HgZn2SeTe2 (space group P1)
functional: HSE06
calculated max. energy gap near E_F: 0.760 eV
calculated energy gap between occupied and unoccupied states: 0.760 eV

In6PAs5 (space group R3), neutral arsenic vacancy (site 3 of 3), 48-atom supercell
functional: HSE06
calculated max. energy gap near E_F: 1.060 eV
calculated energy gap between occupied and unoccupied states: 0.000 eV

Ga3AlP4 (space group I2_12_12_1), aluminum-site indium, substituted fraction x = 1/4
functional: TASK
calculated max. energy gap near E_F: 2.349 eV
calculated energy gap between occupied and unoccupied states: 2.349 eV

NaLiSn2Br6 (space group R3), tin-site aluminum (site 1 of 2), substituted fraction x = 1/6
functional: PBEsol+D3
remark: doubtful
calculated max. energy gap near E_F: 1.067 eV

In2Ga2AlN5 (space group Cm), neutral N interstitial, 30-atom cell
functional: DSH
remark: doubtful
calculated max. energy gap near E_F: 0.771 eV

ilmenite-type CaSnO3, calcium-site yttrium, substituted fraction x = 1/8
functional: WC
calculated max. energy gap near E_F: 2.868 eV
calculated energy gap between occupied and unoccupied states: 0.000 eV
experimental value: undoped CaSnO3 (R-3): band gap = 4.4 eV (powder, optical absorption)

SrAl2O4 (space group Ama2)
functional: AM05
calculated max. energy gap near E_F: 4.070 eV
calculated energy gap between occupied and unoccupied states: 4.070 eV
experimental value: SrAl2O4 (P21): band gap = 6.5 eV

rocksalt PbTe (space group Fm-3m), lead-site rhenium, 3.7% Re doping
functional: r2SCAN
remark: doubtful: the moment doesn't fit the electron count, so bands are partly filled on this k-mesh
calculated max. energy gap near E_F: 0.476 eV
calculated energy gap between occupied and unoccupied states: 0.000 eV
experimental value: undoped PbTe (rock-salt, Fm-3m): band gap = 0.3 eV